formula  space group  case  functional  result  lab value
monoclinic Mo7Ag  C2/m  -  GGA-PBEsol  electronic density of states near the Fermi level (within about 0.4 eV) 0.726 states/eV per atom  -
MgRhCu2  P4/mmm  neutral H interstitial, 32-atom cell  r2SCAN+D3(BJ)  electronic density of states near the Fermi level (within about 0.4 eV) 0.438 states/eV per atom  -
hexagonal Ba2Ga3Si  P-6m2  Al_Si center, substituted fraction x = 1/4  HSE  electronic density of states near the Fermi level (within about 0.4 eV) 0.422 states/eV per atom  -
trigonal Pt2Ag  P3  V_Ag[0] center (next to 5 Ag and 7 Pt), 36 atoms per supercell  GGA-PBEsol  electronic density of states near the Fermi level (within about 0.4 eV) 0.886 states/eV per atom  -
tetragonal Hf3Si2  P4/mbm  -  rMS-RPBEl  electronic density of states near the Fermi level (within about 0.4 eV) 0.655 states/eV per atom  -
cubic ScTaFe4  F-43m  -  optB86b-vdW  electronic density of states near the Fermi level (within about 0.4 eV) 0.950 states/eV per atom; spin polarization ratio near the Fermi energy -9.11 %; max. atomic spin moment ms 1.825 Bohr magnetons  ScTaFe4 (alloy, P63/mmc): ordered moment = 0.38 μB (for Fe, 1.5 K, neutron powder diffraction)
Sr3Mn2FeO9  P3m1  Na substituting for Sr (site 2 of 3), 1 in 9  GGA-PBEsol  electronic density of states near the Fermi level (within about 0.4 eV) 0.304 states/eV per atom; spin polarization ratio near the Fermi energy 22.40 %; total magnetic moment per cell 11 Bohr magnetons; max. atomic spin moment ms 2.538 Bohr magnetons  -
TiNb4TaC6  P1  neutral Nb vacancy (site 4 of 4), 36-atom cell  DFT-LDA  electronic density of states near the Fermi level (within about 0.4 eV) 0.309 states/eV per atom  -
Ta2GaC MAX phase  P63/mmc  Si substituting for C, 1 in 8  r²SCAN  electronic density of states near the Fermi level (within about 0.4 eV) 0.380 states/eV per atom  -
CrB-type HfPt  -  V_Hf[0] center, 24 atoms per supercell  HSE  electronic density of states near the Fermi level (within about 0.4 eV) 0.453 states/eV per atom  -
TiB  Pnma  Pb substituting for Ti, 25% Pb  r2SCAN+SOC  electronic density of states near the Fermi level (within about 0.4 eV) 0.332 states/eV per atom  -
rhombohedral tin sesquiselenide  R-3m  Sn_i[0] center, 35 atoms per supercell  GAM  electronic density of states near the Fermi level (within about 0.4 eV) 0.451 states/eV per atom  -
W4Ge3Si5  Amm2  Al substituting for Si (next to 3 Ge, 2 Si and 5 W), 5% Al  optB88-vdW  electronic density of states near the Fermi level (within about 0.4 eV) 0.208 states/eV per atom  -
tetragonal IrZnGa4  I4/mcm  -  HSEsol+SOC  electronic density of states near the Fermi level (within about 0.4 eV) 0.348 states/eV per atom  -
tetragonal BaCu2Sb2  P4/nmm  -  HSE12s  electronic density of states near the Fermi level (within about 0.4 eV) 0.265 states/eV per atom  -
tetragonal Cr2Ni5Rh  I4/mmm  -  GGA-PBEsol  electronic density of states near the Fermi level (within about 0.4 eV) 1.244 states/eV per atom; spin polarization ratio near the Fermi energy 58.18 %; max. atomic spin moment ms 1.879 Bohr magnetons  -